| Crystal | Space group | Case | Theory | Remark | Result | experiment |
|---|---|---|---|---|---|---|
| gas-phase ion-pair formation e⁻ + SiMe3(NHSiMe3) → SiMe2(NHSiMe3)⁺ + CH3⁻ + e⁻ | - | - | B2GP-PLYP-D3(BJ)//ωB97X-D3(BJ) | not checked against measurements | reaction threshold energy from thermochemistry at 0 K 9.26 eV | - |
| rutile-phase TiO2 containing 1 Ga in place of Ti and 1 Cl in place of O per 8 formula units | - | lowest-energy configuration found, relaxed to zero stress, space group Cm | r²SCAN+rVV10 | not checked against measurements | ⟨Ga–X⟩ bond length 1.979 Å; minimum bond length around Ga 1.904 Å; Ga effective coordination number 5.4; maximum displacement of gallium atoms from their ideal sites 0.22 Å; ⟨Ti–X⟩ bond length 1.935 Å; minimum bond length around Ti 1.793 Å | - |
| ruthenium at the Σ3 (110) twist boundary in body-centered cubic molybdenum | - | 1 solute atom per 0.84 nm² | r2SCAN | not checked against measurements | surface segregation energy from a substitutional site in bulk Mo, solute at its most stable site on either fracture surface (negative if bound) -0.61 eV | - |
| B in place of one Sc atom 2.6 Å below the Al/Sc-terminated Al3Sc(111) surface | - | B relaxes off the site | RPBE on rescaled rev-vdW-DF2 geometries | the same calculation in rev-vdW-DF2 missed its lab check on pure metals | substitution energy E_sub with BH3 gas minus 3/2 H2 as the B reservoir and solid Sc as the Sc reservoir 2.46 eV; segregation energy E_seg with respect to the same type of site at a depth of 4.9 Å (negative if this site is favoured) -0.41 eV | - |
| first transition state in the aqueous cleavage of the Si-Si bond of Si(SiH3)2(OH)-SiH3 (a cluster model of silicon) by HF2⁻ | - | 3 further explicit waters, etchant at 1 mol/L, associative path; at this point: Si-F forms | B3LYP-D4/C-PCM | - | Si–Si distance to the leaving group 2.390 Å; absolute value of the imaginary frequency 120 cm⁻¹; forming Si–F bond distance 2.218 Å; angle between the incoming and leaving groups at the reaction center 174 deg | - |
| ion-pair dissociation of gaseous GaO into Ga⁺ and O⁻ by electron impact | - | - | ωB97M-V//ωB97X-D3(BJ) | not checked against measurements | reaction threshold energy from thermochemistry at 0 K 8.47 eV | - |
| overall reaction TiCl4(g) + 4 SiH3N(CH3)2(g) = TiSi2(s) + 4 CH3NCH2(g) + 2 SiCl2(g) + 8 H2(g) | - | - | ωB97M-V with measured sublimation enthalpies and rev-vdW-DF2's formation energy of the solid | this method missed its lab check | enthalpy of reaction at 298 K 7.07 eV | - |
| methylated amorphous SiO2 with 2.8 × 10¹⁴ Si-CH3/cm² and 1.4 × 10¹⁴ OH/cm² (SiOCH model) | - | reaction Ru(chd)(CO)3 → Ru(chd)(CO)2* + CO (Ru(chd)(CO)3 = tricarbonyl(1,3-cyclohexadiene)ruthenium), 1.45 nm² supercell, gas pressure 10 Pa | transition-state theory on optB88-vdW//r²SCAN+rVV10 | r2SCAN+rVV10 missed its lab check on sticking probabilities; one patch of a glass that a learned potential made; the slab may have a lower form; with estimated vibrations | Arrhenius activation energy of the surface reaction starting from the adsorbed state at 250 °C 1.48 eV; log k (base 10, k in s⁻¹) for the surface reaction from the adsorbed state at 250 °C -1.4; base-10 logarithm of the reverse rate coefficient in s⁻¹ at 250 °C 10.2; log10 of the fraction of impinging molecules that react at 250 °C -12.6 | - |
| Al_Zr–V_O pair at the 180° (100) DW in polar o-phase ZrO2 (Pca2_1) | - | same tetragonal distortion in both domains, no polar-layer offset, q = +1, complex at nonpolar parent coordinates (0, 0, 0) and (0.25, -0.25, 0.25), 3-coordinate O site, 51 Å² of DW per complex, DW motion without O leaving its cation tetrahedron | LDA on r²SCAN+rVV10 geometries | not checked against measurements; depends on the cell's width | domain-wall motion barrier without the defect, for the same wall area 0.186 eV | - |
| LuPd3 | Pm-3m | - | RPBE | - | a-axis length 4.131 Å | a = 4.029 Å (diffraction) |
| free-standing (011) slab of polar orthorhombic (Pca21) Hf0.5Zr0.5O2 with 8 cation layers | - | P ∥ c, alternating Hf/Zr planes, 4 H2O(ads)/37 Å² on each face | r²SCAN+rVV10 | not checked against measurements | mean cation q_Bader (cation layer 1 from the +P face) 2.67 e; mean cation q_Bader (cation layer 2 from the +P face) 2.68 e; mean cation q_Bader (cation layer 3 from the +P face) 2.67 e; mean cation q_Bader (cation layer 4 from the +P face) 2.67 e; mean cation q_Bader (cation layer 5 from the +P face) 2.67 e; mean cation q_Bader (cation layer 6 from the +P face) 2.67 e | - |
| reaction SiN(CH3)2* → N(CH3)2* + Si* on Si-terminated hexagonal MoSi2(10-11) | - | - | r²SCAN+rVV10//rev-vdW-DF2 | the same calculation in rev-vdW-DF2 missed its lab check | E_a from the adsorbed reactant 0.89 eV | - |
| amorphous In-Ga-Zn oxide (In:Ga:Zn = 1:1:4) | - | Zn atom (bonded to 4 O; 3.12 Å from the defect) at an O vacancy (charge 0; the missing O was bonded to 1 In, 1 Ga and 1 Zn; nearest metals In at 1.1 Å, Zn at 1.8 Å, Ga at 2.9 Å, Zn at 3.1 Å and Zn at 3.3 Å) | HSE06 on r²SCAN geometries | such values missed their lab check; a learned potential made the glass | zinc-67 quadrupolar coupling C_Q -13.3 MHz | - |
| YCoC2 | Amm2, no. 38 | r2SCAN-optimized geometry with lattice parameters a < b < c | r²SCAN with spin–orbit coupling | - | specific Sharvin conductance, (111) plane 0.279 ×10¹⁵ S/m² | - |
| gas-phase ligand exchange CoCp2 + AlCl3 → CoCpCl + AlCpCl2 | - | - | ωB97X-D3(BJ) | spin-contaminated | transition-state entropy at 298 K and 1 bar (relative to the separated reactants, doublet path, step 1 of 2) -178.8 J/(mol K); zero-point contribution to the transition-state enthalpy (relative to the separated reactants, doublet path, step 1 of 2) 5.2 kJ/mol | - |
| reaction [Ga(H2O)6]³⁺ + C2H3N ⇌ [Ga(C2H3N)(H2O)5]³⁺ + H2O in aqueous solution | - | ligand, in any protonation state: acetonitrile | LC-ωPBE-D3(BJ)/SMD//B3LYP-D4 with no outer waters | the same calculation in ωB97M-V/SMD missed its lab check; the method's mean absolute error on like measurements is 8.8 log units | common logarithm of the equilibrium binding constant at 25 °C -1.6 | - |
| an isolated pair of neutral Sr and In atoms | - | lowest electronic state found, spin-unrestricted | scalar-relativistic Hartree-Fock | unlike r2SCAN's | N_α − N_β at R = 1.1 Å 3; N_α − N_β at R = 1.2 Å 3; N_α − N_β at R = 1.3 Å 3; N_α − N_β at R = 1.4 Å 3; N_α − N_β at R = 1.5 Å 3 | - |
| free-standing (111) slab of polar orthorhombic (Pca21) HfO2 with 5 cation layers | - | polar c axis, 1×2 supercell, 3 OH⁻ adsorbed on the positive surface and as many H⁺ on the negative surface per 90 Å² cell | r²SCAN+rVV10 | the same calculation in HSE06 missed its lab check; sensitive to the arrangement of H; the k-mesh can miss a band edge | ionization energy (IE) from the bulk VBM at the face with positive polarization charge 6.64 eV; ionization energy (IE) from the bulk VBM at the face with negative polarization charge 5.79 eV | - |
| amorphous Si3N4 with 4.3 NH2 and 4.3 NH per nm² | - | bis(cyclopentadienyl)dihydridomolybdenum adsorbed, 1.16 nm² cell | transition-state theory on HSE06-D3(BJ)//r²SCAN+rVV10 | not checked against measurements; one patch of a glass that a learned potential made; the slab has a lower form | activation energy for molecular desorption from the Arrhenius equation at 250 °C 0.88 eV; decadic logarithm of the molecular desorption rate constant in s⁻¹ at 150 °C 6.7; decadic logarithm of the molecular desorption rate constant in s⁻¹ at 250 °C 8.7; decadic logarithm of the molecular desorption rate constant in s⁻¹ at 350 °C 10.1; decadic logarithm of the molecular desorption rate constant in s⁻¹ at 450 °C 11.0 | - |
| Rh5Si3 | Pbam, no. 55 | - | r²SCAN+rVV10//rev-vdW-DF2 | not checked against measurements | G_f at 200 °C (harmonic phonon calculation) -0.792 eV per atom; G_f at 300 °C (harmonic phonon calculation) -0.794 eV per atom; G_f at 400 °C (harmonic phonon calculation) -0.797 eV per atom | - |
| pristine (100) surface of TiN | - | reaction ethanedithiol → C2H5S2* + H* (by S-H scission, on the surface's metal atoms; ethanedithiol = 1,2-ethanedithiol), slab cell with a surface area of 1.16 nm² | r²SCAN+rVV10 | a structure isn't fully relaxed | d_TS(S–H) of the bond cleaved in the reaction 1.74 Å; minimum possible magnitude of the transition state's imaginary frequency 1033 cm⁻¹ | - |
| gas-phase reaction CoCp(CO) + Si(OH)(CH3)(OSiH3)2 → CoH(OSi(CH3)(OSiH3)2)Cp(CO) | - | second reactant: a molecular model of a silanol beside a methyl; surface modeled: a low-k organosilicate | transition-state theory with Eckart tunneling on r²SCAN-D4//ωB97X-D3(BJ) | not checked against measurements; needs a change of spin, so may be far slower | decadic logarithm of the infinite-pressure rate coefficient in cm³ s⁻¹ molecule⁻¹ for the singlet route at 100 °C -21.6; decadic logarithm of the infinite-pressure rate coefficient in cm³ s⁻¹ molecule⁻¹ for the singlet route at 200 °C -20.9; decadic logarithm of the infinite-pressure rate coefficient in cm³ s⁻¹ molecule⁻¹ for the singlet route at 300 °C -20.3; decadic logarithm of the infinite-pressure rate coefficient in cm³ s⁻¹ molecule⁻¹ for the singlet route at 400 °C -19.9 | - |
| gas-phase reaction Cr(C2Me2)(CO)5 → Cr(CO)5 + butyne | - | C2Me2: 2-butyne, butyne: 2-butyne | PBE0-D3(BJ) | - | R(Cr-C_LG) in the reactant, LG = leaving group 2.447 Å; total Wiberg-Mayer bond order to the dissociating ligand 0.34; atoms-in-molecules (AIM) charge on the leaving ligand in the reactant 0.06 e; electronic bond dissociation energy without fragment relaxation 138 kJ mol⁻¹ | - |
| HCOOH/Cu2O(111) adsorption system with a bare substrate | - | non-dissociative adsorption, θ = 0.81 nm⁻² | r²SCAN+rVV10 | partly dissociated, with a bond stretched by over 18% | net QTAIM charge of the adsorbate -0.02 e; vacuum level shift upon adsorption -0.20 eV | - |
| thermal ALD of Ir on Ir(111) from Ir(CH2CHCHCH2)Cp, then O2, then CH3OH | - | doses: 10 Pa for 2 s then 100 Pa for 10 s then 100 Pa for 10 s, with 5 s purges | a mean-field microkinetic model on optB88-vdW//rev-vdW-DF2 (worse than guessing on published processes) | this model missed its lab check; the model has no sink for the precursor's carbon, so any that stays limits growth; no growth of Ir, with solid C favoured; that may be false, as this functional puts deposition too far uphill | net Ir gain per ALD cycle at a substrate temperature of 100 °C 0.00 atoms/nm²; net Ir gain per ALD cycle at a substrate temperature of 200 °C 0.00 atoms/nm² | - |
| the reaction TaCl* → Ta* + Cl* on Si-terminated TaSi2(10-12) | - | - | r²SCAN+rVV10//rev-vdW-DF2 | this method puts whole depositions too far uphill | surface reaction energy ΔE, each adsorbate in its own cell 1.31 eV | - |
| the reaction 3 Ir(acac)(CO)2(g) + 5 SiH3N(CH3)2(g) → Ir3Si5(s) + 3 CH3C(O)CHCCH2(g) + 2 CH3NCH2(g) + 3 HCN(g) + 9 CO(g) + 35/2 H2(g) | - | acac: acetylacetonate | optB88-vdW//rev-vdW-DF2 | this method missed its lab check, putting depositions too far uphill | E_elec(products) − E_elec(reactants) 19.52 eV; reaction Gibbs energy at 200 °C with all gaseous species at partial pressures of 1 bar -1.05 eV; reaction Gibbs energy at 300 °C with all gaseous species at partial pressures of 1 bar -4.60 eV; reaction Gibbs energy at 400 °C with all gaseous species at partial pressures of 1 bar -8.18 eV | - |
| 2H-tungsten disulfide | P63/mmc, no. 194 | W-site Sc (Sc(W)), each chemical potential set to the energy per atom of the pure element | rev-vdW-DF2 with HSE06 band edges | not checked against measurements | midgap formation energy -0.66 eV; favored charge state for the Fermi level at the gap center -1 e | - |
| N2 adsorbed on AlN(0001) with NH2 on 3/4 of the top Al atoms and NH3 on the remaining 1/4 | - | non-dissociative adsorption, θ = 1.00 nm⁻² | RPBE-D3//r²SCAN+rVV10 | not checked against measurements; the slab has an unscreened polarization field | E_ad (negative values indicate attraction to the surface) -0.11 eV | - |
| amorphous SiO2 network averaging 1/6 OH group per Si atom (model stoichiometry Si36O75H6) | - | reaction Si-OH + NH3 → Si-NH2 + H2O of one molecule with one Si-OH bond, at one 1.61 Å bond picked for a low transition state, with the attacked Si bonded to 4 O, and the leaving O to 1 H and 1 Si at an angle of 125° to the bond, in the product | r²SCAN+rVV10 | the glass is a bond-switching model | net Bader charge of the silicon atom under attack 3.23 e; Bader charge on the N atom of the molecule -1.68 e | - |
| Ru(10-15) with adsorbed CHCHCCO | - | - | rev-vdW-DF2 | - | shortest adsorbate-to-substrate C–Ru bond distance 1.99 Å; shortest adsorbate-to-substrate O–Ru bond distance 2.14 Å; longest C-H bond length in the adsorbate 1.11 Å; longest C-C bond length in the adsorbate 1.44 Å; adsorbate C–O bond length 1.36 Å | - |
| lithium tantalate | R3c, no. 161 | LiNbO3-type, uniaxial tension along [2-1-13], other stress components relaxed | r2SCAN | - | true stress in tension at 1% strain 2.38 GPa; true stress in tension at 2.5% strain 5.79 GPa; true stress in tension at 5% strain 10.4 GPa; true stress in tension at 7.5% strain 13.3 GPa; true stress in tension at 8.8% strain 13.7 GPa; true stress in tension at 10% strain 13.3 GPa | - |